{"compound": "Ge2OSSr6", "space_group": "P21/c", "method": "r²SCAN", "calculated minimum direct energy gap [eV]": 1.01}
{"compound": "cubic caesium tin chloride", "space_group": "Pm-3m", "experiment": "band gap = 2.83 eV (cubic perovskite, powder, 300 K, UV-visible diffuse reflectance)", "method": "HSE", "calculated minimum direct energy gap [eV]": 1.14}
{"compound": "ordered Hg0.8Cd0.2S", "space_group": "R3m", "method": "HSE06+D3", "calculated minimum direct energy gap [eV]": 0.67, "calculated band gap in the presence of spin-orbit coupling [eV]": 0.64, "ρ [g/cm3]": 7.19, "signed distance to the hull of all other phases (positive above) [meV/atom]": 8}
{"compound": "BeGa2N2", "space_group": "P3m1", "method": "HSE", "calculated minimum direct energy gap [eV]": 3.07}
{"compound": "O6Sb2W", "space_group": "P21/c", "experiment": "O6Sb2W (P-1): band gap = 2.38 eV (nanostructure, UV-vis absorption edge of a suspension)", "method": "HSE", "calculated minimum direct energy gap [eV]": 2.85, "calculated band gap in the presence of spin-orbit coupling [eV]": 2.76}
{"compound": "YThO3I", "space_group": "P4/nmm", "method": "HSE", "calculated minimum direct energy gap [eV]": 4.87, "calculated band gap in the presence of spin-orbit coupling [eV]": 4.23}
{"compound": "Cs2Se3Sn", "space_group": "C2/m", "method": "HSE", "calculated minimum direct energy gap [eV]": 2.78, "calculated band gap in the presence of spin-orbit coupling [eV]": 2.75}
{"compound": "Mo6Se8Th", "space_group": "R-3", "method": "HSE", "calculated minimum direct energy gap [eV]": 1.38, "calculated band gap in the presence of spin-orbit coupling [eV]": 1.21}
{"compound": "CuO4Tc", "space_group": "P-43m", "method": "r²SCAN+U+rVV10", "calculated minimum direct energy gap [eV]": 2.15}
{"compound": "Ba3PtS2Se4Zr", "space_group": "Cc", "method": "HSE", "calculated minimum direct energy gap [eV]": 2.36}
{"compound": "Cs2O12PbW3", "space_group": "R32", "method": "HSE", "calculated minimum direct energy gap [eV]": 4.05}
{"compound": "CaBeSi2S6", "space_group": "P4/nbm", "method": "HSE", "calculated minimum direct energy gap [eV]": 3.71}
{"compound": "CuF8Nb", "space_group": "C2/m", "method": "HSE", "calculated minimum direct energy gap [eV]": 3.87, "calculated band gap in the presence of spin-orbit coupling [eV]": 3.84}
{"compound": "C3Lu2Sc2", "space_group": "I213", "method": "HSE", "calculated minimum direct energy gap [eV]": 1.09, "calculated band gap in the presence of spin-orbit coupling [eV]": 1.07}
{"compound": "BiIrS", "space_group": "P213", "method": "r²SCAN", "calculated minimum direct energy gap [eV]": 1.34}
{"compound": "Li10Mg2O7", "space_group": "C2/m", "method": "HSE", "calculated minimum direct energy gap [eV]": 5.85, "ρ [g/cm3]": 2.20, "signed distance to the hull of all other phases (positive above) [meV/atom]": 53}
{"compound": "Li2TlBiMgSe4", "space_group": "R3m", "method": "r²SCAN", "calculated minimum direct energy gap [eV]": 1.17}
{"compound": "O2RbSc", "space_group": "P63/mmc", "method": "HSE", "calculated minimum direct energy gap [eV]": 5.59}
{"compound": "CsAg2I3", "space_group": "P21", "method": "r²SCAN", "calculated minimum direct energy gap [eV]": 2.71, "calculated band gap in the presence of spin-orbit coupling [eV]": 2.53}
{"compound": "AgBa4F4LiNa2Te4", "space_group": "P-4m2", "method": "HSE", "calculated minimum direct energy gap [eV]": 3.04, "calculated band gap in the presence of spin-orbit coupling [eV]": 2.80}
{"compound": "Mg2Te3Zn", "space_group": "Cc", "method": "HSE", "calculated minimum direct energy gap [eV]": 2.93, "calculated band gap in the presence of spin-orbit coupling [eV]": 2.64}
{"compound": "barium metavanadate (BaV2O6)", "space_group": "Pbcn", "method": "HSE", "calculated minimum direct energy gap [eV]": 3.87, "calculated band gap in the presence of spin-orbit coupling [eV]": 3.87}
{"compound": "MgZn5O6", "space_group": "Cmc21", "method": "HSE", "calculated minimum direct energy gap [eV]": 2.84, "ρ [g/cm3]": 5.19, "signed distance to the hull of all other phases (positive above) [meV/atom]": 20}
{"compound": "HMoNa3O5", "space_group": "Pnma", "method": "HSE", "calculated minimum direct energy gap [eV]": 5.04, "calculated band gap in the presence of spin-orbit coupling [eV]": 5.00, "ρ [g/cm3]": 2.89, "signed distance to the hull of all other phases (positive above) [meV/atom]": 16}
{"compound": "BClH4Na2", "space_group": "I41/a", "method": "HSE", "calculated minimum direct energy gap [eV]": 7.48}
{"compound": "CaF4O4SSr2", "space_group": "Pmma", "method": "HSE", "calculated minimum direct energy gap [eV]": 7.50, "ρ [g/cm3]": 3.84, "signed distance to the hull of all other phases (positive above) [meV/atom]": 38}
{"compound": "NiMn3O8·4H2O", "space_group": "P-1", "method": "HSE", "calculated minimum direct energy gap [eV]": 2.34}
{"compound": "Cs3SnF5", "space_group": "Ibam", "method": "HSE", "calculated minimum direct energy gap [eV]": 3.05, "calculated band gap in the presence of spin-orbit coupling [eV]": 3.05}
{"compound": "magnesium monosulfide (MgS)", "space_group": "P63/mmc", "method": "r²SCAN+rVV10", "calculated minimum direct energy gap [eV]": 4.39}
{"compound": "N2NaNb", "space_group": "P2/c", "method": "HSE", "calculated minimum direct energy gap [eV]": 2.76, "calculated band gap in the presence of spin-orbit coupling [eV]": 2.33, "ρ [g/cm3]": 4.95, "signed distance to the hull of all other phases (positive above) [meV/atom]": -126}
{"compound": "scandium orthoaluminate (ScAlO3)", "space_group": "R3c", "experiment": "ScAlO3 (perovskite, Pnma): density = 4.28 g/cm³", "method": "HSEsol", "calculated minimum direct energy gap [eV]": 6.85, "ρ [g/cm3]": 4.17, "signed distance to the hull of all other phases (positive above) [meV/atom]": 53}
{"compound": "Ag2Hg2S2Se3Si", "space_group": "C2", "method": "r²SCAN", "calculated minimum direct energy gap [eV]": 0.67}